Simulation summary

r²SCAN+U predicts that Ba8Mn8O21 (Pm) has a V/N of 14 Å^3/atom.
Boltzmann equation in r²SCAN+U predicts that barium copper oxide (BaCu3O4) (Cmmm) (remark: without scattering by spins) has a r2SCAN+U Boltzmann-transport phonon thermal conductivity anisotropy factor (highest/lowest direction) at T = 300 K of 2.50, a lowest directional κ_L at 300 K (r2SCAN+U, phonon BTE) of 2.83 W m-1 K-1 and an average κ_lat (r2SCAN+U, 300 K) of 5.55 W m-1 K-1.
derived from AMSET without the carriers' screening of phonons (r²SCAN's bands fitted to HSE06's, with spin-orbit coupling), and from the phonons' Boltzmann equation (r²SCAN+rVV10) predicts that NbI2Cl2 (Immm) has a maximum p-type thermoelectric figure of merit at 900 K (κ_L scaled from 300 K) of 0.376.
r2SCAN meta-GGA predicts that the (01-11) surface of SrZn2N2 (P-3m1) has a specific surface energy of 0.9 J m-2.
PBEsol, with the gap widened to HSE06's predicts that B3 AlAs has an ε_∞ (scissor-corrected to the HSE06 gap) of 8.4 and a static dielectric constant with the band gap corrected to the HSE06 value of 10.3.
Experiment gives Bi2Ga4O9 (Pbam) a highest zone-centre phonon of 851 cm⁻¹ (powder, FTIR absorption peak). r²SCAN, harmonic gives mullite-type Bi2Ga4O9 a minimum optical phonon frequency at q = 0 (r2SCAN, imaginary given as negative) of -39 1/cm, an ω_max(Γ) (r2SCAN, no LO-TO splitting) of 865 1/cm, a r2SCAN frequency of the softest cell-doubling mode (imaginary shown as negative) of -38 1/cm, a largest imaginary phonon frequency (r2SCAN, given as negative, 0 if none) of -39 1/cm and a highest frequency in the r²SCAN phonon dispersion of 877 1/cm.
r2SCAN meta-GGA gives tetragonal YOF(101) (P4/nmm) an ionization energy of 6.3 eV.
r2SCAN meta-GGA predicts that yttrium copper silicide (YCuSi2) (Cmcm) has a V/N of 17 Å^3/atom.
the bands' velocities (r²SCAN, with PBEsol's spin-orbit correction) gives Sc3MgAu4 (Im-3m) (spin-orbit: if heavy) a r2SCAN plasma frequency of 5.61 eV.
HSE06 hybrid DFT gives Sr10MnRu4O20 (I4/m) a calculated electronic band gap of 0.5 eV.
HSE06+D3 gives SnSbO2Cl (I4mm) a net spin moment of 0.0 μ_B/atom.
r2SCAN meta-GGA predicts that lanthanum rhodium fluoride (LaRhF6) (R-3) has a r2SCAN electronic dielectric constant of 2.66.
DFT (PBEsol) predicts that Ac5GeTe4 (I4/m) has a ρ_calc of 8.00 g/cm^3, an energy above the convex hull of competing phases of 6 meV/atom and an electronic DOS g(E_F) of 0.49 per eV per atom.
r²SCAN, for the best-conducting or the mean polarisation predicts that scandium nickel germanide (Sc3Ni4Ge4) (Immm) (remark: above a zero of ε1 at 0.74 eV that is too damped to count) has a first plasmon energy E_p (best-conducting or mean polarisation) of 17.06 eV.
Boltzmann equation in r²SCAN gives SrLu2S4 (Pnma) a relative coherence contribution to the lattice thermal conductivity at 300 K (r2SCAN) of 6.19 %, a highest-to-lowest directional ratio of lattice thermal conductivity κ_l at 300 K obtained by solving the BTE with r2SCAN force constants of 2.36, a 300 K lattice thermal conductivity (LTC) in the lowest-κ direction from r2SCAN Boltzmann transport calculations of 1.91 W m-1 K-1, a mean relative phonon linewidth at 300 K (r2SCAN) of 1.8 % and a Tr(κ_L)/3 at 300 K from DFT (r2SCAN) and the Boltzmann transport equation of 2.95 W m-1 K-1.
r2SCAN meta-GGA gives a (11-20)-oriented surface of HoNiCu4 intermetallic (P-6m2) (ISPIN = 1) a specific surface energy of 1.7 J m-2.